Simulation summary

Al2AsInN2 [No. 8]
functional: optB88-vdW
density of states within about 0.4 eV of the Fermi level: 0.057 states/eV per atom

O2Ti [No. 15]
functional: GGA-PBEsol
mean distance from Ti to its 4 nearest neighbours: 1.809 Å

MoPt2 [No. 71], (110) surface, 6.8 Å film
functional: EAM (force field)
surface energy: 2.05 J/m²

Br6MnRbV [No. 149], (11-20) surface, 13.3 Å film
functional: HSE06
ionization potential: 7.31 eV

As4K7Ta [No. 31], neutral K vacancy defect (9-fold site), 24-atom cell, from the pure elements
functional: GGA-PBEsol
defect formation energy: 0.99 eV

Pt7Ag5 [C2/m], (001) surface, 6.9 Å film
functional: r²SCAN
surface energy: 1.38 J/m²

Si2Sr [No. 166]
functional: PBEsol+U
density of states within about 0.4 eV of the Fermi level: 0.209 states/eV per atom

NS3Se3Y8 [No. 166], neutral S vacancy defect, 30-atom cell, from the pure elements
functional: GGA-PBEsol
defect formation energy: 4.57 eV

NbRu2Ti [No. 123]
functional: r2SCAN+D3(BJ)-ATM+SOC
density of states within about 0.2 eV of the Fermi level: 0.769 states/eV per atom

FeAsSe [P21/c], (010) surface, 8.7 Å film
functional: HSE06
theoretical band gap: 0.27 eV
expt.: bulk FeAsSe (arsenopyrite type, P21/c): band gap = 0.6 eV (ceramic, thermal gap, from data at 600-900 K, resistivity versus temperature)

NbSnTa [No. 107], (100) surface, 3.5 Å film
functional: LDA
remark: doubtful
density of states within about 0.2 eV of the Fermi level: 0.943 states/eV per atom

O3PbSn [No. 15], S substitutional on O (site 1 of 3), 1 in 24
functional: HSE06
theoretical widest gap near the Fermi level: 2.012 eV
theoretical gap between filled and empty levels: 2.012 eV
expt.: undoped O3PbSn (Fd-3m): band gap = 2.8 eV (powder, UV-vis diffuse reflectance)

Cl6GeRbV [No. 149], (11-20) surface, 9.8 Å film
functional: GGA-PBEsol
net moment: 0.22 μB per atom

Ca4LaSe5, (001) film, about 15 Å thick ({100} on the underlying cubic axes)
functional: SG4
work function: 2.71 eV

Al4MgPd5 [No. 123], (110) surface, 4.3 Å film
functional: PET-MAD-S 1.6 (machine-learned potential)
surface energy: 1.40 J/m²

ThSi2-type Si2Y, Hf substitutional on Y, 1 in 10
functional: HSE06
substitution energy: 1.44 eV

InLaPd [No. 157], neutral La vacancy defect, 27-atom cell
functional: GAM
density of states within about 0.4 eV of the Fermi level: 0.804 states/eV per atom

Zr2VTe6, neutral Te vacancy (next to 3 Zr) in a sheet, 27-atom cell
functional: LDA
density of states within about 0.4 eV of the Fermi level: 0.610 states/eV per atom
spin polarisation near the Fermi level: 18.01 %
largest spin moment on one atom: 1.328 μB

Co2NiPt3Si6 [No. 6]
functional: r²SCAN
energy of formation: -0.47 eV per atom

BiLaNi [No. 194], Cd substitutional on Bi, 1 in 12
functional: HSEsol
density of states within about 0.4 eV of the Fermi level: 0.346 states/eV per atom

ordered Zr0.5Ti0.5Se1.25Te0.75 [No. 1], neutral Ti vacancy defect, 36-atom cell
functional: HSE06+D3(BJ)
density of states within about 0.4 eV of the Fermi level: 0.216 states/eV per atom

Ca2O8Ru3 [No. 1], Ir substitutional on Ru (site 2 of 3), 1 in 6
functional: r²SCAN
remark: doubtful
substitution energy: 0.95 eV

H3LiMg [No. 148], Cd substitutional on Li, 1 in 8
functional: SevenNet-l3i5 (machine-learned potential)
substitution energy: 1.90 eV

CSi7Sn2 [No. 160], (11-20) surface, 7.7 Å film
functional: GGA-PBEsol
theoretical band gap: 0.00 eV